Simulation summary

Formula & Symmetry & Case & Method & Result & experimental value \\
\hline
Mg2NiNb2O8 & C2/c & - & PBE+U & lattice constant a 19.04 Å; length of lattice vector b 5.997 Å; lattice parameter c 5.178 Å; conventional unit cell angle β 90.60 deg & - \\
Cd2SiMoO7 & Cm & - & PBEsol & lattice constant a 6.618 Å; length of lattice vector b 9.148 Å; lattice parameter c 5.070 Å; density 5.067 g/cc; average distance from each atom to its closest neighbor 1.797 Å; conventional unit cell angle β 100.2 deg & - \\
elemental bismuth-IV & - & - & PBE & lattice constant a 11.56 Å; length of lattice vector b 6.803 Å; lattice parameter c 6.633 Å; density 10.64 g/cc; average distance from each atom to its closest neighbor 3.323 Å & Bi (Cmce): a = 4.53, c = 4.87 Å (film, 1 layer, 295 K, STM, on the paper's own axes); Bi (phase not stated): density = 9.8 g/cm³ (solid phase) \\
YYbAl2O6 & P-3m1 & - & PBEsol & lattice constant a 3.407 Å; lattice parameter c 11.37 Å; density 5.984 g/cc; average distance from each atom to its closest neighbor 1.926 Å & - \\
Sn2SSe3 & - & sheet & PBEsol & lattice constant a 3.765 Å; length of lattice vector b 6.514 Å; average distance from each atom to its closest neighbor 2.647 Å; thickness d from the bottommost to the topmost atom 3.209 Å & - \\
Co4GeSi3 & R3 & -1% uniaxial strain parallel to [11-20] & r2SCAN & lattice constant a 6.252 Å; lattice parameter c 7.735 Å; density 7.519 g/cc; average distance from each atom to its closest neighbor 2.305 Å; minimum first-shell distance around Ge 2.348 Å; largest Ge–ligand distance in the first coordination shell 2.762 Å & - \\
CrRuCuGa & P4mm & at p = 12 GPa & PBE & lattice constant a 3.013 Å; lattice parameter c 5.631 Å; density 9.305 g/cc; average distance from each atom to its closest neighbor 2.519 Å; average Ru-site bond length (10 nearest neighbors) 2.601 Å & - \\
β-MoSi2 & P6222 & +2% biaxial strain in the (0001) plane & PBE & lattice constant a 4.710 Å; lattice parameter c 6.538 Å; density 6.033 g/cc; average distance from each atom to its closest neighbor 2.563 Å; minimum first-shell distance around Si 2.556 Å; largest Si–ligand distance in the first coordination shell 2.743 Å & unstrained MoSi2 (C40, hexagonal, P6222): density = 6.29 g/cm³ (X-ray); unstrained MoSi2 (β, CrSi2 type, P6222): a = 4.596, c = 6.55 Å \\